We ran DFT (PBEsol) on KAlZr2O6 (space group P4/mmm) (in the unit cell of KScZr2O6) (remark: doubtful: the gap is so narrow that the bands may be crossed or inverted) and found that its calculated E_gap is 0.03 eV.

We ran GW (G0W0 from PBE) on cubic perovskite GeTiO3 and found that its calculated E_gap is 3.13 eV.

We ran DFT (PBEsol) on TiTaSiGe (space group Pmmm) (+0.75% equibiaxial strain in (001)) and found that its calculated E_gap is 0.00 eV.

We ran r²SCAN+SOC on Al2PBi (space group R-3m) and found that its calculated E_gap is 0.00 eV.

When TiO2 (titanium(IV) oxide) (space group Pca2_1) (in the unit cell of ZrO2) is calculated with r²SCANh, the calculated E_gap is 3.33 eV. Measurements on unstrained TiO2 (phase not stated) find a band gap of 3.2 eV (bulk).

When antifluorite dimagnesium stannide (space group Fm-3m) is calculated with r2SCAN meta-GGA, the calculated E_gap is 0.22 eV. In the lab, Mg2Sn (Fm-3m) shows a band gap of 0.21 eV (antifluorite, 298 K).

When Mo4IrPt2Ag (space group Pmm2) (+0.75% equibiaxial strain in (001)) is calculated with DFT (PBE), the calculated E_gap is 0.00 eV.

We ran HSE06@PBE on P2O5 (phosphoric anhydride) (space group Fdd2) and found that its calculated E_gap is 7.60 eV. When P2O5 (amorphous) is measured, the optical gap is 8.6 eV (UV absorption edge).

When B2NAs (space group P-6m2) (in the unit cell of B2NP) is calculated with rev-vdW-DF2, the calculated E_gap is 0.00 eV.

We ran DFT (PBE) on ZrCuHg2 (space group F-43m) and found that its calculated E_gap is 0.00 eV.

When MoSSe (space group P-6m2) is calculated with GW (G0W0 from PBEsol), the calculated E_gap is 1.03 eV. In the lab, MoSSe (P3m1) shows an optical gap of 1.78 eV (film, 1 layer, 0 K, photoluminescence of the neutral exciton).

When La2MnFeO6 (space group R-3) (uniaxial strain ε = -1% along [0001]) is calculated with DFT-LDA (remark: not the ground state), the calculated E_gap is 0.00 eV.